N2H8VOF4 in Pna2_1
functional: r2SCAN+U+rVV10
volume: 7.9 Å³/atom

calcium zinc nitride Ca2ZnN2 in C2/m
functional: r2SCAN
volume: 16.3 Å³/atom
experiment: Ca2ZnN2 (I4/mmm): volume = 16.26 Å³/atom (diffraction)